Task: estimate the HSE06 hybrid DFT result for K2LiCuF6 (Fm-3m).
Answer: maximum atomic magnetic moment μ_max 1.29 Bohr magnetons, saturation magnetization 0.00 T and energy change from FM to the most stable non-FM ordering -2 meV per magnetic atom

Task: estimate the r2SCAN meta-GGA result for ScVSi (P4/nmm) (remark: the magnetic order is undecided).
Answer: maximum atomic magnetic moment μ_max 0.22 Bohr magnetons, saturation magnetization 0.14 T, unsigned degree of spin polarisation at EF 27 % and energy change from FM to the most stable non-FM ordering 2.8 meV per magnetic atom

Q: What does r2SCAN meta-GGA give for FeGeSe2 (Pc, No. 7)?
A: The maximum atomic magnetic moment μ_max is 3.10 Bohr magnetons, the saturation magnetization is 0.00 T and the energy change from FM to the most stable non-FM ordering is -279 meV per magnetic atom.

Q: What does r2SCAN meta-GGA give for niobium disulfide (R3m, No. 160) (remark: the magnetic order is undecided)?
A: The maximum atomic magnetic moment μ_max is 0.42 Bohr magnetons, the saturation magnetization is 0.08 T, the unsigned degree of spin polarisation at EF is 43 % and the energy change from FM to the most stable non-FM ordering is 0.0 meV per magnetic atom.

Task: estimate the r2SCAN meta-GGA result for BiTcO4 (bismuth technetium oxide) (Cmcm, No. 63).
Answer: maximum atomic magnetic moment μ_max 0.57 Bohr magnetons, saturation magnetization 0.00 T, unsigned degree of spin polarisation at EF 0.0 % and energy change from FM to the most stable non-FM ordering -25.1 meV per magnetic atom

Q: What does r2SCAN meta-GGA give for MgMn3N (magnesium manganese nitride) (Pm-3m, No. 221) (remark: the magnetic order is undecided)?
A: The maximum atomic magnetic moment μ_max is 3.13 Bohr magnetons, the saturation magnetization is 0.00 T, the unsigned degree of spin polarisation at EF is 0.0 % and the energy change from FM to the most stable non-FM ordering is -1.8 meV per magnetic atom.

Q: What does r2SCAN meta-GGA give for the La-Y-Th compound La4YTh (P63/mmc, No. 194) (remark: the magnetic order is undecided)?
A: The maximum atomic magnetic moment μ_max is 0.11 Bohr magnetons, the saturation magnetization is 0.02 T, the unsigned degree of spin polarisation at EF is 0.0 % and the energy change from FM to the most stable non-FM ordering is 1 meV per magnetic atom.

Task: estimate the r2SCAN meta-GGA result for the Lu-Sc-Ru compound Lu3Sc3Ru2 (C2, No. 5).
Answer: maximum atomic magnetic moment μ_max 0.11 Bohr magnetons and unsigned degree of spin polarisation at EF 16 %

Q: What does r2SCAN meta-GGA give for the Co-Be-Al compound CoBeAl (P4/nmm, No. 129)?
A: The maximum atomic magnetic moment μ_max is 0.47 Bohr magnetons, the saturation magnetization is 0.00 T, the unsigned degree of spin polarisation at EF is 0.0 % and the energy change from FM to the most stable non-FM ordering is -3 meV per magnetic atom.

Task: estimate the r2SCAN meta-GGA result for Cu2Mg(BO3)2 (Pnnm).
Answer: maximum atomic magnetic moment μ_max 0.68 Bohr magnetons, saturation magnetization 0.00 T and energy change from FM to the most stable non-FM ordering -37 meV per magnetic atom

Q: What does r2SCAN meta-GGA give for Ra2PtGa (R3m)?
A: The maximum atomic magnetic moment μ_max is 0.03 Bohr magnetons, the saturation magnetization is 0.03 T and the unsigned degree of spin polarisation at EF is 15 %.

Task: estimate the r2SCAN meta-GGA result for ReO2 (P42/mnm).
Answer: maximum atomic magnetic moment μ_max 0.49 Bohr magnetons and unsigned degree of spin polarisation at EF 0.0 %

Task: estimate the r2SCAN meta-GGA result for SrMn2N2 (strontium manganese nitride) (P-3m1, No. 164).
Answer: maximum atomic magnetic moment μ_max 3.45 Bohr magnetons, saturation magnetization 0.00 T and energy change from FM to the most stable non-FM ordering -619 meV per magnetic atom

Task: estimate the r2SCAN meta-GGA result for RbFeH3 (rubidium iron hydride) (P63/mmc, No. 194) (remark: the magnetic order is undecided).
Answer: maximum atomic magnetic moment μ_max 2.01 Bohr magnetons, saturation magnetization 0.37 T, unsigned degree of spin polarisation at EF 52 % and energy change from FM to the most stable non-FM ordering 0.0 meV per magnetic atom

Task: estimate the r2SCAN+rVV10 result for the Y-Hg compound YHg2 (P6/mmm, No. 191).
Answer: maximum atomic magnetic moment μ_max 0.14 Bohr magnetons, saturation magnetization 0.04 T, unsigned degree of spin polarisation at EF 31 % and energy change from FM to the most stable non-FM ordering 11 meV per magnetic atom

Q: What does r2SCAN meta-GGA give for Ba2SnNbO6 (barium tin niobium oxide) (Fm-3m, No. 225)?
A: The maximum atomic magnetic moment μ_max is 0.44 Bohr magnetons, the saturation magnetization is 0.00 T and the energy change from FM to the most stable non-FM ordering is -16 meV per magnetic atom.

Q: What does r2SCAN meta-GGA give for the Ac-Pt compound AcPt2 (P6/mmm, No. 191) (remark: the magnetic order is undecided)?
A: The maximum atomic magnetic moment μ_max is 0.10 Bohr magnetons, the saturation magnetization is 0.04 T, the unsigned degree of spin polarisation at EF is 20 % and the energy change from FM to the most stable non-FM ordering is 0.8 meV per magnetic atom.

Task: estimate the r2SCAN meta-GGA result for the Sc-Zr-In compound Sc2ZrIn (P4/mmm, No. 123).
Answer: maximum atomic magnetic moment μ_max 0.83 Bohr magnetons, saturation magnetization 0.30 T, unsigned degree of spin polarisation at EF 12 % and energy change from FM to the most stable non-FM ordering 30.2 meV per magnetic atom

Task: estimate the DFT (PBE) result for NbMnRh6 (Fm-3m).
Answer: maximum atomic magnetic moment μ_max 3.07 Bohr magnetons, saturation magnetization 0.26 T, unsigned degree of spin polarisation at EF 44 % and energy change from FM to the most stable non-FM ordering 34 meV per magnetic atom

Q: What does DFT (PBE) give for delafossite silver nickelate (R-3m, No. 166)?
A: The maximum atomic magnetic moment μ_max is 0.67 Bohr magnetons, the saturation magnetization is 0.00 T, the unsigned degree of spin polarisation at EF is 0.0 % and the energy change from FM to the most stable non-FM ordering is -6 meV per magnetic atom.
As measured, AgNiO2 (2H delafossite, charge-ordered tripled cell, P6322) has an ordered moment of 1.552 μB (for Ni, 4 K, neutron powder diffraction).

Q: What does r2SCAN meta-GGA give for Ni2Po2Cl (I4/mmm, No. 139) (remark: the magnetic order is undecided)?
A: The maximum atomic magnetic moment μ_max is 0.36 Bohr magnetons, the saturation magnetization is 0.00 T, the unsigned degree of spin polarisation at EF is 0.0 % and the energy change from FM to the most stable non-FM ordering is -2 meV per magnetic atom.

Task: estimate the r2SCAN meta-GGA result for Na2Sm3Hg2Tl2 (I4/mmm) (remark: 4f moments left out).
Answer: maximum atomic magnetic moment μ_max 0.14 Bohr magnetons, saturation magnetization 0.02 T, unsigned degree of spin polarisation at EF 5 % and energy change from FM to the most stable non-FM ordering 10 meV per magnetic atom

Task: estimate the r2SCAN meta-GGA result for cubic double perovskite Sr2CrWO6.
Answer: maximum atomic magnetic moment μ_max 2.15 Bohr magnetons, saturation magnetization 0.19 T, unsigned degree of spin polarisation at EF 100 % and energy change from FM to the most stable non-FM ordering 234 meV per magnetic atom

Task: estimate the r2SCAN meta-GGA result for the Ti-Ta-Re compound Ti2TaRe (I4/mmm, No. 139).
Answer: maximum atomic magnetic moment μ_max 0.86 Bohr magnetons, saturation magnetization 0.00 T, unsigned degree of spin polarisation at EF 0.0 % and energy change from FM to the most stable non-FM ordering -12 meV per magnetic atom

Q: What does r2SCAN+U give for KCoO2 (potassium cobalt oxide) (P4/nmm, No. 129) (remark: the magnetic order is undecided)?
A: The maximum atomic magnetic moment μ_max is 2.68 Bohr magnetons and the saturation magnetization is 0.00 T.

Q: What does r2SCAN meta-GGA give for iron dioxide (Ima2, No. 46)?
A: The maximum atomic magnetic moment μ_max is 2.74 Bohr magnetons, the saturation magnetization is 0.00 T and the energy change from FM to the most stable non-FM ordering is -157 meV per magnetic atom.

Task: estimate the r2SCAN+rVV10 result for alpha-chromium oxyhydroxide (R3m, No. 160).
Answer: maximum atomic magnetic moment μ_max 2.38 Bohr magnetons, saturation magnetization 0.00 T and energy change from FM to the most stable non-FM ordering -15 meV per magnetic atom

Q: What does r2SCAN meta-GGA give for the V-Mn-Os compound VMnOs2 (Fm-3m, No. 225)?
A: The maximum atomic magnetic moment μ_max is 3.41 Bohr magnetons, the saturation magnetization is 0.83 T, the unsigned degree of spin polarisation at EF is 66 % and the energy change from FM to the most stable non-FM ordering is 22 meV per magnetic atom.

Task: estimate the r2SCAN meta-GGA result for the Pr-Ni compound PrNi5 (P6/mmm, No. 191) (remark: 4f moments left out).
Answer: maximum atomic magnetic moment μ_max 0.50 Bohr magnetons, saturation magnetization 0.26 T, unsigned degree of spin polarisation at EF 52 % and energy change from FM to the most stable non-FM ordering 27 meV per magnetic atom

Q: What does r2SCAN+rVV10 give for Sr3CaAg2O6 (Cm) (remark: the magnetic order is undecided)?
A: The maximum atomic magnetic moment μ_max is 0.10 Bohr magnetons, the saturation magnetization is 0.00 T, the unsigned degree of spin polarisation at EF is 0.0 % and the energy change from FM to the most stable non-FM ordering is -1 meV per magnetic atom.

Task: estimate the r2SCAN meta-GGA result for ordered Zr0.5Ti0.5Ge (Cmcm, No. 63).
Answer: maximum atomic magnetic moment μ_max 0.15 Bohr magnetons, saturation magnetization 0.03 T, unsigned degree of spin polarisation at EF 5 % and energy change from FM to the most stable non-FM ordering 5 meV per magnetic atom

Task: estimate the r2SCAN meta-GGA result for MnFe4CoSi2 (manganese iron cobalt silicide) (R3m, No. 160).
Answer: maximum atomic magnetic moment μ_max 2.86 Bohr magnetons, saturation magnetization 1.58 T, unsigned degree of spin polarisation at EF 5 % and energy change from FM to the most stable non-FM ordering 17 meV per magnetic atom